Q: What does DFT (PBEsol) give for a neutral Vac(La) center in hexagonal La2O3 (space group P-3m1) (30-atom cell)?
A: The average outward movement of the atoms coordinating the defect site is 0.333 angstrom and the greatest distance moved by any host atom is 0.903 angstrom.

Q: What does DFT (PBE) give for an In(Ge) center (next to 1 Ge and 3 Sn) in ordered Sn0.25Ge0.75 (space group R3m) (1 in 21)?
A: The substitutional energy is 0.72 eV.

Q: What does DFT-LDA give for a Bi(Te) center (site 2 of 3) in ordered MgS0.25Te0.75 (space group P3m1) (1 in 12) (remark: doubtful: the moment doesn't fit the electron count, so bands are partly filled on this k-mesh)?
A: The M_tot per cell is 0.556 μ_B and the highest spin magnetic moment among all atomic sites is 0.233 μ_B.

Task: estimate the HSE06@PBE result for the (010) surface of SnGe2Te3 (space group Cm) (6.5 Å film).
Answer: calculated min. direct gap 0.974 eV

Q: What does DFT-LDA give for a neutral Vac(Cs) center in CsAuBr3 perovskite (space group I4/mmm) (30-atom cell, from the pure elements)?
A: The defect formation energy is 5.02 eV.

Q: What does DFT (PBE) give for a neutral Zr(Co) center in half-Heusler ZrCoBi (24-atom cell) (remark: doubtful)?
A: The M_tot per cell is 3.076 μ_B.

Q: What does PBE+D3(BJ) give for Sb substituting for Te in Sn2S3Te (space group P3m1) (1 in 4)?
A: The substitutional energy is 0.43 eV.

Q: What does PET-OMAD-S (machine-learned potential) give for ZnAl4HfN6 (space group Cm)?
A: The volume is 11.3 Å³/atom.

Q: What does DFT (PBE) give for ordered Mg0.5Zn0.5Se (space group P6_3mc) (under +1.2% of biaxial strain in the (0001) plane (on the ordered crystal's own axes))?
A: The unit cell dimension a is 4.197 angstrom and the c is 13.45 angstrom.

Task: estimate the SevenNet-0 (machine-learned potential) result for MoReS3Se (space group Pm) (remark: doubtful: it includes the strain energy of another functional's geometry).
Answer: E_f -0.57 eV/atom

Task: estimate the DFT (PBEsol) result for a neutral O interstitial in LiYCu4 (space group F-43m) (24-atom cell, from the pure elements).
Answer: defect formation energy -2.94 eV

Q: What does optB88-vdW give for a two-dimensional (2D) nanosheet of ordered GeS0.5Se0.5 (space group Pmc2_1) (3 layers)?
A: The calculated min. direct gap is 1.122 eV.
In experiments on bulk GeS0.5Se0.5 (alloy, Pnma), the smallest direct gap is 1.38 eV (polarised absorption and photoreflectance).

Task: estimate the PBE0+D4 result for a neutral Vac(Na) center in Na2Cu2TeO6 (space group C2/m) (33-atom cell).
Answer: calculated max. energy gap near EF 2.574 eV, calculated energy gap between occupied and unoccupied states 0.000 eV, M_tot per cell 1 μ_B and highest spin magnetic moment among all atomic sites 0.742 μ_B

Task: estimate the r2SCAN+D3(BJ) result for a two-dimensional (2D) nanosheet of β-H2CdO2 (4 layers).
Answer: CBM effective mass 0.32 m_0

Task: estimate the DFT (PBEsol) result for the (010) surface of monoclinic Li2ZrO3 (9.1 Å film) (remark: doubtful: it includes the strain energy of another functional's geometry).
Answer: surface energy 2.56 J/m^2

Task: estimate the PBE+D3(BJ) result for Mg2Zn2Br3Cl5 (space group P1).
Answer: theoretical density 3.535 g/cm3, mean nearest-neighbour (NN) spacing 2.517 angstrom, unit cell dimension a 6.368 angstrom, b lattice parameter 7.294 angstrom, c 7.315 angstrom and mean Cl–neighbor distance (3 nearest neighbors) 2.503 angstrom

Q: What does DFT (PBEsol) give for the (010) surface of Sc3AlN4 (space group C2/m) (4.6 Å film)?
A: The surface energy is 3.07 J/m^2.

Q: What does rev-vdW-DF2 give for the (11-20) surface of CaGa2As2 (space group R-3m) (8.1 Å film)?
A: The electron affinity is 3.73 eV.

Q: What does DFT (PBE) give for SrN2 (space group I4/mmm)?
A: The N(E) within ~0.2 eV of EF is 0.523 states/eV per atom and the ⟨vF⟩ is 4.997 10⁵ m/s.

Q: What does rVV10 give for the (110) surface of Mo2Cr (space group I4/mmm) (4.3 Å film) (remark: doubtful: it includes the strain energy of another functional's geometry)?
A: The surface energy is 2.94 J/m^2.

Task: estimate the PET-MAD-S 1.6 (machine-learned potential) result for Sb2Ge2Se5 (space group P-3m1) (remark: doubtful: it includes the strain energy of another functional's geometry).
Answer: E_f -0.20 eV/atom

Task: estimate the DFT-LDA result for a neutral Vac(S) center (next to 2 Se) in SeS (space group P2) (24-atom cell, Se-rich) (remark: doubtful: it includes the strain energy of another functional's geometry).
Answer: defect formation energy 1.28 eV

Q: What does PBE+D3(BJ) give for the (10-10) surface of MgZn5O6 (space group P31m) (14.8 Å film)?
A: The ionisation energy is 6.30 eV.

Task: estimate the PET-OMat-S (machine-learned potential) result for the (110) surface of MoAs (space group I4_1md) (8.2 Å film).
Answer: surface energy 1.50 J/m^2

Task: estimate the DFT (PBE) result for a film with its surfaces parallel to the (11-20) planes of NiTe (about 8 Å thick, with S for the outermost Te).
Answer: N(E) within ~0.2 eV of EF 0.685 states/eV per atom

Q: What does rev-vdW-DF2 give for a neutral Si(Ge) center in ordered Sn0.5Ge0.25Si0.25O2 (space group Cmm2) (48-atom cell, from the pure elements) (remark: doubtful: it includes the strain energy of another functional's geometry)?
A: The defect formation energy is -2.79 eV.

Task: estimate the PBE+D3(BJ) result for a neutral S vacancy (site 1 of 4) in TaMoS4 (space group P-3m1) (36-atom cell, from the pure elements).
Answer: defect formation energy 3.22 eV

Task: estimate the DFT (PBE) result for CdInAlO4 (space group R3m).
Answer: calculated energy gap 0.93 eV

Q: What does DFT-LDA give for the (0001) surface of Zn2Ti3O8 (space group R-3m) (14.1 Å film)?
A: The electron affinity is 4.77 eV.

Task: estimate the PET-OMat-S (machine-learned potential) result for the (110) surface of KF (space group Fm-3m) (20.6 Å film).
Answer: surface energy 0.40 J/m^2

Q: What does DFT (PBE) give for ordered NiSi0.5Ge0.5 (space group Pmc2_1)?
A: The N(E) within ~0.4 eV of EF is 0.307 states/eV per atom and the ΔE_mix vs. Pnma NiGe and Pnma NiSi is 19.65 meV atom⁻¹.

Task: estimate the HSE06@PBE result for the (11-20) surface of GaAl2P3 (space group P3m1) (5.8 Å film).
Answer: calculated energy gap 1.16 eV